First-principles data

Crystal & Symmetry & Case & Method & Remark & Result & measured \\
\hline
Pd-Cu-Be compound Pd$_{2}$Cu$_{5}$Be$_{5}$ & P4/nmm & - & r2SCAN, from the optical spectrum & - & plasma frequency of the Drude term 7.90 eV & - \\
Ba$_{13}$GeO$_{14}$ & P2$_{1}$/m & gap: HSE06, wavelength: 589, thickness: 500 & an independent-particle absorption spectrum (r2SCAN, shifted to HSE06's gap) & - & theoretical absorption onset offset E$_{onset}$ − E$_{g}$ 0.39 eV; index of refraction at 589 nm 2.05; birefringence (λ = 589 nm) 0.169 & - \\
lithium yttrium selenide LiY$_{3}$Se$_{4}$ & I4/mmm & - & LAK & - & formation energy from the elements -1.86 eV per atom & - \\
lutetium copper oxide LuCuO$_{3}$ & Pnma & - & r2SCAN+U & - & 4-phonon to total scattering rate ratio τ$_{4ph}$⁻¹/τ$_{tot}$⁻¹ for heat-carrying modes (phonon BTE, r2SCAN+U, 300 K) 5.3 % & - \\
AlCdCuTe$_{4}$Zn & Pc & - & r2SCAN & - & formation energy from the elements -0.49 eV per atom & - \\
RbMo3Te3 & P63/m & - & r2SCAN & - & magnetic moment per atom 0.00 Bohr magnetons per atom & - \\
Sr2IrO4 & Cmce & - & r2SCAN & - & atomic volume 13.9 Å³ per atom & Sr2IrO4 (I41/acd): volume 13.89 Å³/atom (diffraction) \\
gallium telluride Ga$_{2}$Te$_{5}$ & I4/m & - & HSE06 & - & theoretical E$_{g}$ (direct) 1.55 eV & Ga2Te5 (I4/m): smallest direct gap 1.36 eV (film, optical absorption corrected for scattering) \\
cesium copper oxide Cs$_{3}$CuO$_{3}$ & P2$_{1}$/c & - & r2SCAN+U & - & shear modulus G 10 GPa; modulus of elasticity 28 GPa & - \\
K$_{2}$SnSi$_{3}$O$_{9}$·H$_{2}$O(120) & P2$_{1}$2$_{1}$2$_{1}$ & - & r2SCAN & may be polar & surface energy 1.11 J/m² & - \\
PbNb2O6 & P-3 & (01-11) surface & r2SCAN & - & surface energy 0.55 J/m² & - \\
gadolinium lutetium oxide GdLu$_{3}$O$_{6}$ & Ibca & - & r2SCAN & - & Λ at κ$_{cum}$/κ$_{L}$ = 0.5 (r2SCAN phonon BTE, 300 K) 134.1 nm; Γ$_{4ph}$/Γ$_{total}$ of heat-carrying phonons at 300 K (r2SCAN, BTE) 2.6 % & - \\
S$_{2}$SeZn$_{3}$ & Cmc2$_{1}$ & - & r2SCAN & - & shear modulus G 33 GPa; modulus of elasticity 87 GPa & - \\
strontium tin nitride SrSnN$_{2}$ & R-3m & - & r2SCAN+rVV10 & - & atomic volume 14.3 Å³ per atom & - \\
protactinium carbide PaC & I4$_{1}$md & - & r2SCAN & - & atomic volume 16.0 Å³ per atom & - \\
Ba$_{3}$NTe & Pm-3m & - & r2SCAN+rVV10 & - & atomic volume 32.3 Å³ per atom & - \\
GeSiB2As4O13 & P1 & - & r2SCAN0 & - & theoretical energy band gap 6.87 eV & - \\
LaBiO2Se & I41/amd & - & HSE06 & - & atomic volume 19.3 Å³ per atom & - \\
iron tungsten oxide FeW$_{2}$O$_{6}$ & Immm & - & r2SCAN & - & maximum magnetic moment on an individual atom 3.29 μB; magnetisation μ$_{0M}$ 0.00 T; Fermi-level spin polarization magnitude 0.00 %; energy of the lowest non-ferromagnetic order relative to the ferromagnetic state -11 meV per magnetic atom & - \\
HfVO3 & Pna21 & - & r2SCAN+U & - & phonon mean free path at 50% cumulative lattice thermal conductivity at 300 K (BTE, r2SCAN+U) 59.3 nm; 4-phonon to total scattering rate ratio τ$_{4ph}$⁻¹/τ$_{tot}$⁻¹ for heat-carrying modes (phonon BTE, r2SCAN+U, 300 K) 3.0 % & - \\
indium nitride InN & Pm-3n & - & r2SCAN & - & shear modulus G 37 GPa; modulus of elasticity 99 GPa & - \\
mercury gallium chloride Hg$_{2}$GaCl$_{5}$ & P2/c & - & r2SCAN+rVV10 & - & calculated density 4.98 g/cm3; cohesive energy (E$_{coh}$) 2.45 eV per atom & - \\
Al$_{3}$CdN$_{5}$Si & P2$_{1}$ & - & HSE06 & - & theoretical energy band gap 3.99 eV & - \\
bismuth manganese titanium oxide BiMnTiO$_{5}$ & Pbam & temperature: 300 & r2SCAN+U & - & 4-phonon to total scattering rate ratio τ$_{4ph}$⁻¹/τ$_{tot}$⁻¹ for heat-carrying modes (phonon BTE, r2SCAN+U, 300 K) 14.1 %; phonon mean free path at 50% cumulative lattice thermal conductivity at 300 K (BTE, r2SCAN+U) 12.4 nm & - \\
magnesium cobalt iridium sulfide MgCoIrS$_{4}$ & Imma & - & r2SCAN & - & calculated density 5.43 g/cm3; formation energy ΔE$_{cp}$ relative to the most competing phases 60 meV per atom; cohesive energy (E$_{coh}$) 4.42 eV per atom & - \\
AsBaMn$_{2}$O$_{8}$V & Ibca & - & r2SCAN+U & - & atomic volume 13.2 Å³ per atom & - \\
Ba$_{7}$Fe$_{2}$KNb$_{3}$O$_{24}$Ti$_{3}$ & P3m1 & - & r2SCAN+U & the magnetic order is undecided & maximum magnetic moment on an individual atom 3.94 μB; magnetisation μ$_{0M}$ 0.00 T; energy of the lowest non-ferromagnetic order relative to the ferromagnetic state -3 meV per magnetic atom & - \\
NiPSe$_{3}$ & C2/m & - & r2SCAN+rVV10 & - & shear modulus G 22 GPa; modulus of elasticity 55 GPa & - \\
titanium tin oxide Ti$_{2}$SnO$_{6}$ & P-31m & - & r2SCAN & - & formation energy from the elements -2.79 eV per atom & - \\
As$_{2}$Se$_{3}$ & C2/m & - & DD-r2SCANH with spin-orbit coupling & - & difference between the lowest direct and fundamental band gaps (E$_{dir}$ − E$_{g}$) in DD-r2SCANH 0.03 eV & - \\
B$_{2}$C$_{2}$Ti$_{3}$ & R-3m & - & r2SCAN & - & calculated density 4.74 g/cm3; cohesive energy (E$_{coh}$) 6.98 eV per atom; electronic density of states at the Fermi level N(E$_{F}$) 0.129 per eV per atom & - \\
Bi$_{2}$CaHg$_{2}$Na$_{2}$Sr & I-42d & - & r2SCAN+rVV10 & - & shear modulus G 20 GPa; modulus of elasticity 50 GPa & - \\